Calculated properties

Ge<sub>2</sub>AlTaO<sub>6</sub> (space group P4/mmm, No. 123)
functional: revPBE
average volume per atom: 11.8 A^3/atom

SrPbZr2O6 (space group Pmm2), at 2.5 GPa
functional: MACE-MPA-0 (machine-learned potential)
average volume per atom: 14.8 A^3/atom

Sn2CGe (space group Pmm2)
functional: PET-OMAD-S (machine-learned potential)
average volume per atom: 21.7 A^3/atom

PdCrAsO<sub>4</sub> (space group C2/c, No. 15)
functional: PBE+U
average volume per atom: 17.0 A^3/atom

Pt<sub>3</sub>Pd<sub>3</sub>GeSi<sub>2</sub> (space group Amm2, No. 38), +2.4% biaxial strain in the (001) plane
functional: GGA-PBEsol
average volume per atom: 14.6 A^3/atom

Ge<sub>9</sub>Si (space group R3m, No. 160), -1.5% biaxial strain in the (10-10) plane
functional: GFN1-xTB (tight binding)
average volume per atom: 23.7 A^3/atom

monoclinic InGaO<sub>3</sub> (space group C2/m, No. 12), -0.8% biaxial strain in the (001) plane
functional: PET-OMAD-S (machine-learned potential)
average volume per atom: 12.3 A^3/atom
experimental value: unstrained InGaO3 (P63/mmc): volume = 11.42 Å³/atom (diffraction)

Ge<sub>3</sub>Si<sub>2</sub>C (space group Imm2, No. 44), at 5 GPa
functional: GGA-PBEsol
average volume per atom: 16.8 A^3/atom

kesterite-type Cu<sub>2</sub>ZnGeSe<sub>4</sub>, -0.75% biaxial strain in the (001) plane
functional: PET-OMat-S+D3(BJ) (machine-learned potential)
average volume per atom: 21.5 A^3/atom
experimental value: unstrained Cu2ZnGeSe4 (I-42m): volume = 21.73 Å³/atom (diffraction)

MgZnO<sub>2</sub> (space group Cm, No. 8), P3m1 order
functional: LDA
average volume per atom: 11.5 A^3/atom

HfTiO4 (space group P21/c)
functional: r²SCAN
average volume per atom: 11.5 A^3/atom

TiSi (space group F-43m, No. 216), at 12 GPa
functional: GGA-PBE
average volume per atom: 20.9 A^3/atom

TaVS<sub>2</sub>Se<sub>2</sub> (space group P3m1, No. 156), at 1.5 GPa
functional: PBE+D3(BJ)
average volume per atom: 18.5 A^3/atom

CdNiF4 (space group I4/mcm)
functional: PBE+U
average volume per atom: 12.7 A^3/atom

PtHg<sub>2</sub> (space group P4/mmm, No. 123), +1.5% uniaxial strain along [110]
functional: PET-MAD-S 1.6 (machine-learned potential)
average volume per atom: 22.4 A^3/atom
experimental value: unstrained PtHg2 (P4/mmm): volume = 21.33 Å³/atom (diffraction)

B2 MnAu (space group Pm-3m, No. 221), +3% biaxial strain in the (111) plane
functional: SevenNet-l3i5 (machine-learned potential)
average volume per atom: 17.3 A^3/atom